First-principles data

SevenNet-l3i5 (machine-learned potential) predicts that Au6AsPO8 (P23) has an enthalpy of formation of -0.40 eV per atom.
DFT-PBEsol gives FeNiSe2 (P-3m1) an enthalpy of formation of -0.21 eV per atom.
Tersoff (force field) predicts that wurtzite ZnO (P6_3mc, No. 186) (ε_[1-100] = +2%, uniaxial) (remark: without LO-TO splitting) has a highest optical phonon frequency at Γ of 692 cm-1. Experiment gives ZnO (P63mc) a highest zone-centre phonon of 552 cm⁻¹ (the silent B1 mode, at 10 K, by inelastic neutron scattering, on a single crystal).
optB86b-vdW predicts that WTi3S3Se5 (Pm, No. 6) has a density of states N(E) averaged over approximately EF ± 0.4 eV of 0.528 states/eV per atom.
PET-OMat-S (machine-learned potential) gives WMo2 (P-3m1, No. 164) (remark: without LO-TO splitting) a highest optical phonon frequency at Γ of 233 cm-1.
MACE-MPA-0 (machine-learned potential) predicts that CoPt3Si8 (Cmmm, No. 65) has a V/N of 15.5 Å^3/atom.
DFT-PBEsol gives Cu2O (Pn-3m, No. 224) (+2.4% equibiaxial strain in (001)) (remark: doubtful) a mean biaxial stress (tension positive) of 1.197 GPa.
PBE+D3(BJ) predicts that SeS2 (C2, No. 5) has a V/N of 23.8 Å^3/atom.
GLLB-SC predicts that In2AlGaO6 (R3, No. 146) (-3% equibiaxial strain in (0001)) (remark: doubtful) has a direction-averaged hole mass mh (harmonic mean) of 2.396 m_e.
MACE-MPA-0+D3(BJ) (machine-learned potential) gives GaAlNP (P3m1, No. 156) a V/N of 15.3 Å^3/atom.
DFT-PBEsol gives a sheet of In3Al2GaSe4Te2 (+3% uniaxial strain along a shortest lattice vector) an in-plane lateral strain of -0.785 %.
PBE0 predicts that Li4InVO6 (Cm, No. 8) has a calculated band gap of 4.81 eV.
PBE+D3(BJ) predicts that ordered W0.5Mo0.5S2 (P-6m2, No. 187) (-2% equibiaxial strain in (0001)) has a calculated direct band gap of 1.794 eV. As measured, unstrained W0.5Mo0.5S2 (alloy, 2H, P63/mmc) has a smallest direct gap of 1.94 eV (80 K, reflectance spectroscopy).
DFT (r2SCAN) predicts that BaSrZr2O6 (Amm2) has a calculated direct band gap of 4.058 eV.
DFT (r2SCAN) gives a nanosheet of TiSSe (+2.4% in-plane uniaxial strain perpendicular to the shortest lattice vector) an in-plane lateral strain of -0.450 %.
DFT (LDA) gives zinc-blende AlP a V/N of 20.0 Å^3/atom.
DFT-PBE gives PbSiP2 (R3m, No. 160) (remark: doubtful: the gap is so narrow that the bands may be inverted) a direction-averaged hole mass mh (harmonic mean) of 0.485 m_e.
MACE-MPA-0 (machine-learned potential) predicts that LiScO2 (P41212) has a K0 of 53 GPa.
HSE06@PBE gives a nanosheet of Ga4Te2SeS (+2% uniaxial strain along the shortest lattice vector) a calculated direct band gap of 2.226 eV.
DFT-PBE gives ordered CdS0.8Se0.2 (I4/mmm, No. 139) (remark: doubtful) a density of states N(E) averaged over approximately EF ± 0.2 eV of 0.051 states/eV per atom.
MACE-MPA-0+D3(BJ) (machine-learned potential) predicts that In4TeSeS2 (P3m1, No. 156) (+3% equibiaxial strain in (0001)) has an E(ε) − E(0) of 11.68 meV per atom and a mean biaxial stress (tension positive) of 1.970 GPa.
revTPSS gives zinc-blende GaAs a V/N of 22.8 Å^3/atom. Experimentally, GaAs (F-43m) has a volume of 22.59 Å³/atom (diffraction).
rev-vdW-DF2 predicts that BAs (P6_3/mmc, No. 194) (-0.5% equibiaxial strain in (0001)) has a lowest zone-centre optic mode frequency (negative when imaginary) of 25.77 cm-1.
DFT (LDA) gives ordered Zr0.75Ti0.25Zn2 (R3m, No. 160) (+2.25% strain along [0001], no Poisson relaxation) a density of states N(E) averaged over approximately EF ± 0.4 eV of 1.025 states/eV per atom.
PBE0@PBE gives W4SSe7 (P3m1) (-2.4% biaxial strain in the (0001) plane) a calculated band gap of 1.86 eV.
DFT (r2SCAN) predicts that CdZnSn2O6 (R3, No. 146) (ε_[11-20] = -0.5%, uniaxial) has an E(ε) − E(0) of 0.190 meV per atom and a uniaxial stress σ (positive in tension) of -0.912 GPa.
rigid-ion Morse (force field) gives MnFe2O4 (Fd-3m, No. 227) a V/N of 10.8 Å^3/atom. Measurements on it find a volume of 10.96 Å³/atom (diffraction).
DFT-PBE predicts that HfMoCO (P3m1, No. 156) (remark: doubtful: it includes the strain energy of another functional's geometry) has an enthalpy of formation of -0.96 eV per atom.
PET-OMat-S (machine-learned potential) predicts that ordered In1.5Ga0.5O3 (R3, No. 146) (+1.5% equibiaxial strain in (0001)) has a V/N of 12.6 Å^3/atom.
DFT (LDA) predicts that InGaZnO4 (R3m) has a unit-cell parameter a of 3.278 Å, a unit-cell edge length c of 25.48 Å, a calculated density of 6.593 g cm⁻³, a nearest-neighbor distance averaged over all atoms of 1.960 Å, a shortest bond length from In to its first coordination sphere of 2.165 Å and a longest In bond length in the first coordination shell of 2.172 Å. As measured, InGaZnO4 (amorphous) has a density of 5.9 g/cm³ (film, X-ray reflectivity).
PET-MAD-S 1.6 (machine-learned potential) predicts that ordered Cd0.5Zn0.5Te (P3m1, No. 156) (+2% biaxial strain parallel to (0001), zero out-of-plane strain) has an E(ε) − E(0) of 6.992 meV per atom and a mean biaxial stress (tension positive) of 1.705 GPa.
DFT-PBEsol gives ordered NiGe0.25Si0.75 (Pm, No. 6) (-3% equibiaxial strain in (001)) a V/N of 11.8 Å^3/atom.